With DFT-PBEsol, we obtain for SrFe₂ZrO₆ (P4/mmm, no. 123) (under 8 GPa pressure) a density of states within about 0.2 eV of the Fermi level of 0.540 states/eV per atom, a spin polarisation near the Fermi level of -55.72 % and a largest spin moment on one atom of 1.477 μB.

With rev-vdW-DF2, we obtain for TiTaNb₂N₄ (P3m1, no. 156) a density of states within about 0.2 eV of the Fermi level of 0.350 states/eV per atom.

With DFT-PBEsol, we obtain for NbSiC₂ (P6₃mc, no. 186) a density of states within about 0.2 eV of the Fermi level of 0.428 states/eV per atom.

With DFT-PBEsol, we obtain for PrCuAl₃ (I4mm, no. 107) a density of states within about 0.2 eV of the Fermi level of 1.795 states/eV per atom, a spin polarisation near the Fermi level of 82.04 % and a largest spin moment on one atom of 1.925 μB.

Calculations on IrPtGe2 (Pmn21) (at 3 GPa) with DFT-r2SCAN yield a density of states within about 0.2 eV of the Fermi level of 0.135 states/eV per atom.

With MS2, we obtain for Sc₄CdPb (P-6m2, no. 187) (ε_[1-100] = +3%, uniaxial) a density of states within about 0.2 eV of the Fermi level of 1.238 states/eV per atom.

Calculations on Mg₄PbP₂Sb₂ (P4/mmm, no. 123) with r2SCAN+D3(BJ) yield a density of states within about 0.2 eV of the Fermi level of 0.583 states/eV per atom.

Calculations on InSnTe₂ (P4/mmm, no. 123) ((001) biaxial strain, ε = +0.5%) with WC yield a density of states within about 0.2 eV of the Fermi level of 0.432 states/eV per atom and a mean Fermi velocity of 5.867 10⁵ m/s.

With MS2, we obtain for TiVO4 (Cmmm) (on the lattice of TiNbO4) a density of states within about 0.2 eV of the Fermi level of 0.229 states/eV per atom, a spin polarisation near the Fermi level of 100 % and a largest spin moment on one atom of 1.100 μB.

Calculations on LuTbTe₂ (R-3m, no. 166) with DFT-PBEsol yield a density of states within about 0.2 eV of the Fermi level of 2.155 states/eV per atom, a mean Fermi velocity of 1.326 10⁵ m/s, a spin polarisation near the Fermi level of -78.82 % and a largest spin moment on one atom of 5.509 μB.

Calculations on IrTe2 (P-3m1) with rev-vdW-DF2 yield a density of states within about 0.2 eV of the Fermi level of 0.597 states/eV per atom, a mean Fermi velocity of 5.708 10⁵ m/s, a Drude plasma energy (mean over directions) of 4.990 eV, a Drude plasma energy (in the basal plane) of 5.422 eV, a Drude plasma energy (along c) of 3.986 eV and a resistivity times mean free path, ρλ (mean over directions) of 12.96 10⁻¹⁶ Ω m². Experimentally, it has a plasma energy of 4.84 eV (roughly, in the basal plane, at 300 K, by optical reflectance, on a single crystal) and a plasma energy of 4.84 eV (single crystal, in the basal plane, 300 K, reflectance).

Calculations on HfPtSe₃Te (P3m1, no. 156) with TPSS yield a density of states within about 0.2 eV of the Fermi level of 0.196 states/eV per atom.

With DFT-r2SCAN, we obtain for SrNb₂C₂ (P2/m, no. 10) (+2% (010) biaxial strain, out-of-plane dimension fixed) a density of states within about 0.2 eV of the Fermi level of 0.538 states/eV per atom, an energy relative to the unstrained cell of 13.95 meV/atom and a mean in-plane stress, positive in tension of 5.989 GPa.

With DFT-PBEsol, we obtain for MnFe₆Pt₂Pd (P4mm, no. 99) a density of states within about 0.2 eV of the Fermi level of 0.889 states/eV per atom, a spin polarisation near the Fermi level of -13.76 % and a largest spin moment on one atom of 2.889 μB.

Calculations on Ni₂AgCuAl₂ (Amm2, no. 38) with DFT-PBE yield a density of states within about 0.2 eV of the Fermi level of 0.392 states/eV per atom.

With DFT-PBEsol, we obtain for Nb₂Cr₂CN (P4mm, no. 99) (uniaxial [100] strain of -4.5%, laterally clamped) a density of states within about 0.2 eV of the Fermi level of 0.366 states/eV per atom, an energy relative to the unstrained cell of 42.79 meV/atom and a uniaxial stress, positive in tension of -28.96 GPa.